First-principles data

Crystal  Symmetry  Case  Theory  Remark  Result  observed
BST50 (BaSrTi₂O₆)  Fm3̄m  -  BLYP  -  cell volume per atom 13.1 Å^3/atom  -
calcite-type ferrous carbonate  -  -  r2SCAN  -  cell volume per atom 9.7 Å^3/atom  volume 9.76 Å³/atom (diffraction)
ordered Ta₀.₅Nb₀.₅C  P3̄m1  -  PBEsol  doubtful: it includes the strain energy of another functional's geometry  energy relative to the P3m1 ordering 1.851 meV/atom  -
B20 cobalt monosilicide  P2₁3  -  r2SCAN  -  cell volume per atom 10.5 Å^3/atom  -
copper(II) oxide (CuO)  P4₂/mmc  (001) biaxial strain, ε = -3%  PBE  doubtful  lattice strain perpendicular to the (001) planes 2.478 %  -
PZO (PbZrO₃)  P4mm  (001) biaxial strain, ε = -1.5%  LDA  -  strain energy E_s 4.602 meV/atom; average in-plane stress (tensile positive) -3.496 GPa  -
LaIn₂N₃  P3̄m1  -  PET-OMAD-S (machine-learned potential)  -  incompressibility 149 GPa  -
Sc₂In₂Al₃N₇  Cm  -  PBEsol  -  formation energy -1.01 eV atom⁻¹  -
BAs  -  sheet  r2SCAN  -  minimum optical phonon frequency ω_min at the Γ point (imaginary modes negative) 198.1 cm⁻¹  -
SnSeTe  -  sheet  PW91  -  density of electronic states g(E) within roughly 0.2 eV on either side of the Fermi level 0.382 states/eV per atom  -
Li₄AuInSn₂  R3̄m  -  PET-OMat-S (machine-learned potential)  -  formation energy -0.39 eV atom⁻¹  -
bismuth antimonide (BiSb)  P4/mmm  -  r2SCAN+rVV10  -  density of electronic states g(E) within roughly 0.2 eV on either side of the Fermi level 0.508 states/eV per atom; average electron speed at the Fermi level 14.46 10⁵ m/s  -
ScTaFe₃Pt₃  P4̄m2  (001) biaxial strain, ε = -1%  AM05  -  density of electronic states g(E) within roughly 0.2 eV on either side of the Fermi level 0.654 states/eV per atom; DOS spin polarization near E_F -85.84 %; maximum local spin moment 2.250 Bohr magnetons  -
HfTi₂VO₈  Cmmm  (010) biaxial strain, ε = +1.6%  PBEsol  doubtful: the average over energy may be far from the value at the Fermi level itself, and can even change the other way  density of electronic states g(E) within roughly 0.4 eV on either side of the Fermi level 0.273 states/eV per atom; DOS spin polarization near E_F 93.26 %  -
TaCSi  P3₂12  -  PET-OMat-S (machine-learned potential)  -  formation energy 0.45 eV atom⁻¹  -
TaNb₅P₆  Imm2  (010)-plane biaxial strain: +2.4%, cell clamped out of plane  optB88-vdW  -  density of electronic states g(E) within roughly 0.4 eV on either side of the Fermi level 0.293 states/eV per atom  -